Simulation summary

Ru₃Ta in Pm-3m by GGA-PBEsol -> D(E) averaged from about 0.4 eV below to about 0.4 eV above EF 1.105 states/eV per atom, maximum zone-centre phonon frequency ω_max of the modelled cell 237.0 cm-1
AlCuZn₂ in Pmm2 by GGA-PBEsol -> Voigt-Reuss-Hill Poisson ratio ν_VRH 0.358, polycrystalline P-wave velocity 4.772 km/s, transverse acoustic velocity vT in polycrystalline form 2.247 km/s, θD from elastic constants 316.3 K
Cu3VS3Se in R3m by r²SCAN (remark: without LO-TO splitting) -> maximum zone-center phonon frequency (no LO-TO splitting) 446 cm-1
HgNa₂S₂ in I4/mmm by DD-RSH-CAM -> calculated minimum direct energy gap 3.881 eV
Ga₂GeMg in P4/mmm by HSE (remark: doubtful: it includes the strain energy of another functional's geometry) -> heat of formation 0.01 eV atom⁻¹
lead(IV) sulfide in Pbcn by GGA-PBEsol -> atomic volume 25.8 Å³ per atom
AsIn₃Sb₂ in P-3m1 by OFR2 -> heat of formation -0.07 eV atom⁻¹
Sr2CaIn3Bi6 in C2/m by vdW-DF-cx -> D(E) averaged from about 0.4 eV below to about 0.4 eV above EF 0.449 states/eV per atom, energy of mixing ΔE_mix (reference states: SrInBi₂ and CaInBi₂, both in space group P4/mmm) 0.504 meV per atom
As₂GeTe₄ in R-3m, +2.4% biaxial strain in the (0001) plane by DFT-LDA -> ⟨σ∥⟩ (tension positive) 2.113 GPa
rhombohedral bismuth(III) selenide in R-3m by PET-OMAD-S+D3(BJ) (machine-learned potential) -> atomic volume 26.6 Å³ per atom; vs measured: volume = 28.38 Å³/atom (diffraction)
Cd3Zn2Te5 in R3m by GGA-PBEsol (remark: doubtful) -> ε∞ (isotropic average) 9.162, isotropic average of the lattice thermal conductivity tensor at 300 K 4.034 W/(m K), phonon thermal conductivity perpendicular to the c-axis at 300 K 4.295 W/(m K), c-axis lattice thermal conductivity at 300 K 3.512 W/(m K), lattice thermal conductivity (κxx + κyy + κzz)/3 at 300 K with one isotope per element 4.104 W/(m K), orientationally averaged refractive index in the long-wavelength limit 3.027
PbSnSSe in R3m, +0.8% biaxial strain in the (0001) plane by r²SCAN -> relative change in the (0001) interplanar spacing -0.764 %
HfIr in P4/mmm by WC -> D(E) averaged from about 0.2 eV below to about 0.2 eV above EF 0.761 states/eV per atom, avg. Fermi velocity vF 5.061 10⁵ m/s
AsOS₂Sb in P4/nmm by DFT-LDA (remark: doubtful: it includes the strain energy of another functional's geometry) -> heat of formation -0.51 eV atom⁻¹
GePb₂S₂Se in I4/mmm by HSE -> calculated minimum direct energy gap 0.834 eV
Al₃Ti₂ in P4/m by GGA-PBEsol -> C33 184.0 GPa, C44 115.9 GPa, Voigt-Reuss-Hill Poisson ratio ν_VRH 0.212, polycrystalline P-wave velocity 7.793 km/s, transverse acoustic velocity vT in polycrystalline form 4.712 km/s, θD from elastic constants 619.4 K
ordered Ba₀.₈Sr₀.₂Te in R-3m, +3.6% uniaxial strain along [0001] by HSE -> length of lattice vector a 4.877 Å, c-axis lattice parameter 62.59 Å, calculated density 4.926 g cm⁻³, average nearest-neighbour interatomic distance 3.493 Å, shortest Ba–neighbor distance in the first coordination shell 3.527 Å, largest Ba–ligand distance in the first coordination shell 3.529 Å
Cd6S3Se2Te in P31m by AM05+U -> calculated minimum direct energy gap 0.552 eV
AgHfZr in I4mm by r²SCAN -> ρ(300 K) 20.8 uOhm cm
S₈SnTi₃ in C2/m by r2SCAN+D3(BJ) (remark: doubtful: the gap is so narrow that the bands may be crossed or inverted) -> calculated band-gap energy 0.04 eV
Pt2IBr3 in P1, -3% biaxial strain in the (001) plane, other dimensions held by r²SCAN -> ε(0) 7.6
barium hexafluorostannate in R-3 by SOGGA11 (remark: doubtful) -> heat of formation -3.00 eV atom⁻¹
LaN₂Zr in R-3m by rev-vdW-DF2 -> heat of formation -1.78 eV atom⁻¹
AlGa₃N₃Sb in R3m by PET-OMat-S (machine-learned potential) (remark: without LO-TO splitting) -> maximum zone-center phonon frequency (no LO-TO splitting) 503 cm-1
Ag₂PbTe₃ in Imm2 by DFT-LDA -> D(E) averaged from about 0.2 eV below to about 0.2 eV above EF 0.310 states/eV per atom, shear modulus (VRH average) 11.31 GPa, Young's modulus (Voigt–Reuss–Hill average) 31.44 GPa, Voigt-Reuss-Hill Poisson ratio ν_VRH 0.390, polycrystalline P-wave velocity 3.027 km/s, transverse acoustic velocity vT in polycrystalline form 1.286 km/s
AlNaSSe₃Zn₂ in Cm by DFT-LDA -> heat of formation -0.85 eV atom⁻¹
ordered Ta₀.₅Nb₀.₅Mo in P4/mmm by GGA-PBEsol (remark: without LO-TO splitting) -> maximum zone-center phonon frequency (no LO-TO splitting) 260 cm-1
barium aluminum tantalate in Fm-3m, +1% uniaxial strain along [001] by PET-OMAD-S+D3(BJ) (machine-learned potential) -> strain energy 0.755 meV per atom, axial stress under uniaxial loading (tensile positive) 1.932 GPa
AgSbS in C2/m, at 3 GPa by HSE -> atomic volume 22.9 Å³ per atom
RhW₃ in Fm-3m by GGA-PBEsol -> K0 306 GPa
TlHfS2Cl in P21/m, +3% uniaxial strain along [010], other dimensions held by OFR2 -> strain energy 6.236 meV per atom, axial stress under uniaxial loading (tensile positive) 2.655 GPa
OPt₂S₅Si₂ in Cm by HSE -> directionally averaged hole effective mass (harmonic mean) 1.137 mₑ